Simulation summary

Formula  Space group  Case  Method  Remark  top zone-centre optical mode [cm⁻¹]  measured
LiF  Fm-3m  -  PBE  without LO-TO splitting  283  highest zone-centre phonon = 305.2 cm⁻¹
TlYS2  R-3m  with the lattice vectors of KYS2  PET-OMAD-S (machine-learned potential)  without LO-TO splitting  262  -
alpha-Hf  -  3 GPa  PBEsol  without LO-TO splitting  115  -
TiNbRu2  P4/mmm  -  MACE-MPA-0 (machine-learned potential)  without LO-TO splitting  279  -
Nb2Si2C3  I4/mmm  -  PBEsol  without LO-TO splitting  727  -
CaCd2P2  P-3m1  -  PBEsol  without LO-TO splitting  254  -
α-GeTe  R3m  -  PET-OMAD-S (machine-learned potential)  without LO-TO splitting  109  highest zone-centre phonon = 122 cm⁻¹ (rhombohedral, A1 mode, Raman)
BaLi5  P6/mmm  -  r2SCAN  without LO-TO splitting  319  -